First-principles data

[r2SCAN] orthorhombic MoNiB (Pnma, no. 62): decomposition energy (negative if stable) = 15 meV per atom, D(E_F) = 0.59 per eV per atom
[r2SCAN] monoclinic RbLiF₂ (C2/c, no. 15): ΔH_f = -3.02 eV per atom
[r2SCAN+rVV10] Na2AgCu3O6 (C2/m): volume = 11.3 Å³/atom
[r2SCAN] rhombohedral LiCaRhCl₆ (R3, no. 146): volume = 24.1 Å³/atom
[PBE against the same mixture] β-Cu₂P₂O₇, compare: mixture: PBE energy relative to the mixture of competing phases = -6 meV per atom
[PBE] Na3BS3 (R32): net magnetization = 0.00 μ_B/atom
[HSE06] Ba2YbNbO6 (Fm-3m): calculated band gap = 4.51 eV
[PBE] orthorhombic CsSrVO₄ (Cmcm, no. 63): ΔH_f = -2.57 eV per atom
[r2SCAN+rVV10] tetragonal Hf₅CrTe₂ (I4/mcm, no. 140): D_calc = 12.05 g/cm³, atomization energy per atom = 5.64 eV per atom, D(E_F) = 0.606 per eV per atom
[PBE] rhombohedral Pb₃WO₆ (R3, no. 146): volume = 16.9 Å³/atom
[r2SCAN] orthorhombic YMgB₈ (Cmmm, no. 65): net magnetization = 0.00 μ_B/atom
[PBEsol] tetragonal MgCdS₂ (I4̄2d, no. 122): calculated band gap = 2.10 eV
[rev-vdW-DF2] rhombohedral Bi2Se3 (R-3m): ΔH_f = -0.38 eV per atom; vs measured: formation enthalpy -139 kJ/mol (at 298 K, by electromotive force measurements)
[r2SCAN] hexagonal ScReC₂ (P6₃/mmc, no. 194): D_calc = 9.90 g/cm³, decomposition energy (negative if stable) = 1 meV per atom, atomization energy per atom = 7.15 eV per atom, D(E_F) = 0.05 per eV per atom
[r2SCAN] tetragonal MnFe₇C (I4̄m2, no. 119): largest site-resolved magnetic moment = 3.43 Bohr magnetons, volume magnetization μ_0M = 2.36 T, modulus of the electron spin polarization P(E_F) = 36 %, lowest energy among non-FM spin configurations, referenced to FM = 30 meV per magnetic atom
[HSE06] orthorhombic RbTaWO₆ (Imma, no. 74): calculated minimum direct band gap = 4.36 eV; vs measured: RbTaWO6 (Fd-3m): band gap 3.8 eV (powder)
[r2SCAN+U] rhombohedral GaCrV₂O₆ (R3, no. 146): volume = 9.9 Å³/atom
[PBE] trigonal NbVF₆ (P3̄1c, no. 163): D_calc = 3.82 g/cm³, decomposition energy (negative if stable) = 68 meV per atom, atomization energy per atom = 5.22 eV per atom, D(E_F) = 0.31 per eV per atom
[r2SCAN+U] trigonal Ca₂Ni₃F₁₂ (P312, no. 149): D_calc = 3.65 g/cm³, decomposition energy (negative if stable) = 14 meV per atom
[r2SCAN] tetragonal Lu₄Ni₂B₃C₄ (I4/mmm, no. 139): volume = 12.1 Å³/atom
[HSE06] rhombohedral TlFeO₂ (R32, no. 155): volume = 16.3 Å³/atom
[PBE] TaIr (Pnma): volume = 16.5 Å³/atom; vs measured: TaIr (Pmma): volume 15.47 Å³/atom (diffraction)
[r2SCAN] hexagonal NaAlSnO₄ (P6̄, no. 174): net magnetization = 0.00 μ_B/atom
[r2SCAN] SrLu2HfO6 (R3): net magnetization = 0.00 μ_B/atom